V3C2F in P-4m2, +1.2% biaxial strain in the (001) plane by GGA-PBE → volume 10.5 Å³/atom
Ta2VMn in P2/m, -1% biaxial strain in the (001) plane by LDA → volume 14.2 Å³/atom
CaVF7 in P2_1/m by PBE+U → volume 12.9 Å³/atom
InAlN2 in P3m1, +1% biaxial strain in the (0001) plane by MACE-MPA-0 (machine-learned potential) → volume 13.4 Å³/atom
thorium germanate in I4_1/amd, -3% uniaxial strain along [100] by SevenNet-0 (machine-learned potential) → volume 14.4 Å³/atom [expt.: unstrained ThGeO4 (I41/amd): volume 14.24 Å³/atom (diffraction)]
Ba2ZrSnO6 in P4/mmm by GGA-PBEsol → volume 14.4 Å³/atom
Mg7Ni8Al3 in C2/m by GGA-PBE → volume 14.5 Å³/atom
In2CoNiBi2 in R3m, +2.25% uniaxial strain along [0001] by GGA-PBEsol → volume 21.1 Å³/atom